PBEsol run on Hg2Cs2Te3 (C2/m) finished: volume = 41.3 Å3/atom
revTPSS run on Ti2Al2O7 (C2/c) (remark: doubtful: it includes the strain energy of another functional's geometry) finished: formation energy = -2.93 eV per atom
r²SCAN+D3(BJ) run on ordered Al0.875In0.125P (P-3m1) finished: electronic density of states near the Fermi level (within about 0.4 eV) = 0.174 states/eV per atom
rMS-RPBEl run on CoV3 (P6_3/mmc) finished: electronic density of states near the Fermi level (within about 0.2 eV) = 1.295 states/eV per atom
LDA (VWN) run on cinnabar-type HgSe (P3221), +3.6% shear strain between [11-20] and [1-100] finished: hole effective mass (harmonic mean over directions) = 0.775 m_e [lab value: unstrained HgSe (zinc blende, F-43m): hole mass = 0.78 m_e (single value)]
EAM (force field) run on Ni3Co5 (I-4m2) finished: lowest optical phonon frequency at Γ (imaginary shown as negative) = 148.1 cm⁻¹
rSCAN run on Cs3ScF6 (Fm-3m) finished: formation energy = -3.52 eV per atom
HSE06 run on Na4SeO5 (I4), on the lattice of Na4TeO5 finished: ⟨d_NN⟩ = 1.971 Å, average distance from the Se site to its 5 nearest neighbors = 1.753 Å
PBEsol+D3(BJ) run on In4Ag2Au (C2/m) (remark: doubtful: it includes the strain energy of another functional's geometry) finished: formation energy = -0.07 eV per atom
r²SCAN+D3(BJ) run on W2SSe3 (C2/m) finished: volume = 19.9 Å3/atom
r2SCAN run on ZnMnF4 (P-1) (remark: not the ground state) finished: maximum local spin moment = 4.408 Bohr magnetons, energy difference ΔE with respect to the Pnc2 ordered configuration = 1.126 meV per atom
LDA run on vanadium(V) oxide (P-1) finished: hole effective mass (harmonic mean over directions) = 2.400 m_e
EAM (force field) run on Co2Pt3Mo (P-6m2) finished: compression modulus = 234 GPa
EAM (force field) run on Mo3Ta2 (I4/mmm) finished: lowest optical phonon frequency at Γ (imaginary shown as negative) = 91.35 cm⁻¹
PBEsol+D3 run on GaInS3 (Cmc2_1), under biaxial strain of -2.4% in the (010) plane finished: computed E_gap = 2.06 eV [lab value: unstrained GaInS3 (P61): band gap = 2.73 eV (imaging spectroscopic ellipsometry)]
PBEsol run on CoFeBi2O8 (Cmmm), +0.75% biaxial strain in the (100) plane finished: volume = 11.8 Å3/atom